First-principles data

Q: What does PBE give for an atomically thin sheet of In2Sb2S3Te2Se (remark: doubtful)?
A: The electron affinity is 4.02 eV.

Q: What does r2SCAN+rVV10 give for VGa3 (Pm-3n, no. 223) (remark: not the ground state)?
A: The density of states within about 0.2 eV of the Fermi level is 0.541 states/eV per atom, the spin polarisation near the Fermi level is 13.68 % and the largest spin moment on one atom is 2.473 μB.

When unstrained Al2Se3 (defect wurtzite, P63mc) is measured, the band gap is 3.1 eV (300 K).
Q: What does LDA give for Al2Se3 (R-3c) (on the lattice of Al2S3)?
A: The calculated smallest direct gap is 1.951 eV.

Q: What does PET-OMAD-S (machine-learned potential) give for Mg4InSb (R-3m)?
A: The formation energy is -0.18 eV per atom.

Q: What does PBEsol give for TiCrAlC (P3m1, no. 156) (P3m1 order with 33% unlike pairs)?
A: The volume is 12.1 Å³ per atom.

Q: What does SevenNet-l3i5 (machine-learned potential) give for Cu2In2S3Se (C2, no. 5)?
A: The formation energy is -0.48 eV per atom.

Task: estimate the PBEsol result for PbSi2Ge3 (Cm) (+2.25% biaxial strain in the (100) plane, other dimensions held).
Answer: mean distance to the nearest neighbour 2.478 Å, shortest distance from Pb to its first shell of neighbours 2.667 Å and longest distance from Pb to its first shell of neighbours 2.743 Å

As measured, unstrained SrTe (Fm-3m) has a smallest direct gap of 3.6 eV (optical spectroscopy).
Task: estimate the PBEsol result for NaCl-type SrTe (-2.4% biaxial strain in the (111) plane).
Answer: calculated smallest direct gap 2.164 eV

Q: What does PBEsol give for In3GaAl2Sb6 (Cm) (-2.4% uniaxial strain along [100]) (remark: doubtful: the gap is so narrow that the bands may be inverted)?
A: The hole mass (harmonic mean over directions) is 0.227 m_e.

As measured, TiGe2 (Fddd) has a volume of 15.97 Å³/atom (diffraction).
Q: What does PBEsol give for TiGe2 (I4/mmm)?
A: The volume is 16.7 Å³ per atom.

Task: estimate the PBEsol result for TiW (Cmmm, no. 65) (-2% biaxial strain in the (001) plane).
Answer: longest distance from Ti to its first shell of neighbours 2.731 Å and strain normal to the (001) plane 2.395 %

Q: What does PBE give for Pb2TiSnO6 (Pmm2, no. 25)?
A: The hole mass (harmonic mean over directions) is 0.625 m_e.

Task: estimate the PBE result for Si2GeO6 (C2, no. 5).
Answer: calculated band gap 4.59 eV

Q: What does HSE06 give for VHI (P6_3/mmc, no. 194)?
A: The calculated band gap is 0.00 eV.

Q: What does LDA give for Ba2TiSnO6 (Fm-3m, no. 225)?
A: The bulk modulus is 178 GPa.

In experiments on unstrained BaTiO3 (tetragonal, P4mm), the smallest direct gap is 3.13 eV (single crystal, 298 K, from k^2 extrapolation, optical absorption edge).
Task: estimate the HSEsol result for tetragonal BaTiO3 (P4mm, no. 99) (+0.8% biaxial strain in the (100) plane).
Answer: calculated smallest direct gap 3.659 eV

Q: What does PBE give for Pt10PbSnSi2 (Pmmm, no. 47) (+5.4% shear strain between [100] and [010])?
A: The density of states within about 0.4 eV of the Fermi level is 0.229 states/eV per atom.

In the lab, LiCl (rock-salt, Fm-3m) at ambient pressure shows a band gap of 9.5 eV (approximate).
Q: What does GW (G₀W₀@LDA) give for rock salt LiCl (at 6 GPa)?
A: The calculated band gap is 9.55 eV.

Task: estimate the PBE result for Ti4Ir5Ni (P4/mmm, no. 123).
Answer: density 13.70 g/cm³, mean distance to the nearest neighbour 2.643 Å, lattice constant a 3.186 Å, lattice constant c 14.47 Å and mean distance from the Ir site to its first shell of neighbours 2.831 Å

Task: estimate the WC result for an atomically thin sheet of TiSe2 (on the lattice of TaSe2).
Answer: density of states within about 0.2 eV of the Fermi level 0.296 states/eV per atom

Q: What does rSCAN give for ordered Hf0.5Ti0.5Si (Pmn2_1, no. 31)?
A: The density of states within about 0.2 eV of the Fermi level is 0.257 states/eV per atom.

Q: What does LDA give for HfTiSe4 (P-3m1) (+2% uniaxial strain along [11-20])?
A: The calculated band gap is 0.00 eV.

Task: estimate the PET-OMAD-S (machine-learned potential) result for FeSbAs (Pmn2_1, no. 31) (-1% biaxial strain in the (001) plane).
Answer: lowest optical phonon at the zone centre (negative if imaginary) 95.87 cm⁻¹

When unstrained HgSe (F-43m) is measured, the volume is 28.07 Å³/atom (diffraction).
Task: estimate the PBEsol result for zinc-blende HgSe (F-43m) (+3% biaxial strain in the (001) plane).
Answer: volume 29.2 Å³ per atom

Task: estimate the r2SCAN result for ordered Ta1.5Nb0.5O5 (Pmm2, no. 25) (+3% uniaxial strain along [001]).
Answer: mean electron effective mass 0.62 electron masses

Measurements on ZrAu2 (I4/mmm) find a = 3.53 Å (MoSi2 type).
Task: estimate the PBEsol result for ZrAu2 (I4/mmm, no. 139).
Answer: density 14.72 g/cm³, mean distance to the nearest neighbour 2.883 Å, lattice constant a 3.540 Å, lattice constant c 8.732 Å and mean distance from the Zr site to its 10 nearest neighbours 2.902 Å

Task: estimate the rigid-ion Morse (force field) result for Al2O3 (Pna21) (+1.5% shear strain between [001] and [010]).
Answer: energy relative to the unstrained cell 0.654 meV/atom and shear stress 1.602 GPa

Q: What does PBEsol give for SnPbSi2O8 (Pmmm, no. 47)?
A: The volume is 10.4 Å³ per atom.

Q: What does PBEsol give for AuAg3In (R3m) (-3% biaxial strain in the (0001) plane)?
A: The strain normal to the (0001) plane is 2.843 %.

Q: What does PBEsol give for In3CuS3Te2 (P-62m, no. 189) (remark: without LO-TO splitting)?
A: The highest zone-center phonon frequency is 371 cm⁻¹.

Task: estimate the PBE+D3(BJ) result for NbMoS4 (P-6m2, no. 187) (-0.5% uniaxial strain along [11-20]).
Answer: volume 17.9 Å³ per atom

Task: estimate the PET-OMAD-S (machine-learned potential) result for ordered Sc0.75Al0.25N (Pm-3m, no. 221).
Answer: bulk modulus 214 GPa